r2SCAN+D3(BJ) predicts that monoclinic Ti₂AsPSe₈ [#12] (-1.2% biaxial strain parallel to (001)) has a lattice parameter a of 11.91 Å, a b-axis lattice constant of 6.866 Å, a unit-cell parameter c of 8.669 Å, a D_calc of 5.265 g/cc, an average nearest-neighbor distance of 2.511 Å and a shortest Se–neighbor distance in the first coordination shell of 2.475 Å.
DFT (r2SCAN) predicts that orthorhombic Ag₃Pt₅ [#38] has a lattice parameter a of 2.775 Å, a b-axis lattice constant of 16.14 Å, a unit-cell parameter c of 5.670 Å, a D_calc of 16.99 g/cc, an average nearest-neighbor distance of 2.750 Å and a shortest Ag–neighbor distance in the first coordination shell of 2.728 Å.
DFT (r2SCAN) gives CrMnPt6 [P4/mmm] (+2% biaxial strain in the (110) plane) a lattice parameter a of 3.918 Å, a unit-cell parameter c of 7.956 Å, a D_calc of 17.38 g/cc, an average nearest-neighbor distance of 2.721 Å, a shortest Pt–neighbor distance in the first coordination shell of 2.721 Å and a maximum first-shell Pt–neighbour separation r_max of 2.819 Å.
DFT (r2SCAN) gives TaNbC2 [P-6m2] (at 10 GPa) a lattice parameter a of 3.073 Å, a unit-cell parameter c of 5.305 Å, a D_calc of 11.40 g/cc, an average nearest-neighbor distance of 2.214 Å, a shortest Nb–neighbor distance in the first coordination shell of 2.218 Å and a maximum first-shell Nb–neighbour separation r_max of 2.218 Å.
r2SCAN+D3(BJ) gives monoclinic C₁₂H₆Se₆ [#15] (under 2 GPa pressure) (remark: doubtful: two programs disagree under rVV10) a lattice parameter a of 22.59 Å, a b-axis lattice constant of 9.722 Å, a unit-cell parameter c of 5.802 Å and a volume strain εV of -12.49 %. As measured, C12H6Se6 (C2/c) has a = 24.64, b = 11.077, c = 5.64 Å (single crystal, 295.02 K, single-crystal X-ray diffraction, on the paper's own axes).
hybrid DFT (HSE06) gives InS [Pnnm] (+1.5% uniaxial strain along [001]) a lattice parameter a of 4.836 Å, a b-axis lattice constant of 10.56 Å, a unit-cell parameter c of 4.014 Å, a D_calc of 4.758 g/cc, an average nearest-neighbor distance of 2.514 Å and a shortest In–neighbor distance in the first coordination shell of 2.514 Å. Experimentally, InS (orthorhombic, Pnnm) has a = 4.451, b = 10.65, c = 3.946 Å (single crystal, 275 K, single-crystal X-ray diffraction, on the paper's own axes). Experimentally, unstrained InS (Pnnm) has a density of 5.18 g/cm³.
DFT (PBEsol) gives trigonal Al₄Fe₃Mn₂ [#164] (under 8 GPa pressure) a lattice parameter a of 4.016 Å, a unit-cell parameter c of 7.307 Å, a D_calc of 6.270 g/cc, an average nearest-neighbor distance of 2.360 Å, a shortest Al–neighbor distance in the first coordination shell of 2.382 Å and a maximum first-shell Al–neighbour separation r_max of 2.844 Å.
DFT (r2SCAN) gives rhombohedral Mg₂Cd₅Te₇ [#160] (under uniaxial strain of -1.6% in the [0001] direction) a lattice parameter a of 4.642 Å, a unit-cell parameter c of 77.80 Å, a D_calc of 5.159 g/cc, an average nearest-neighbor distance of 2.810 Å, a shortest Cd–neighbor distance in the first coordination shell of 2.824 Å and a maximum first-shell Cd–neighbour separation r_max of 2.835 Å.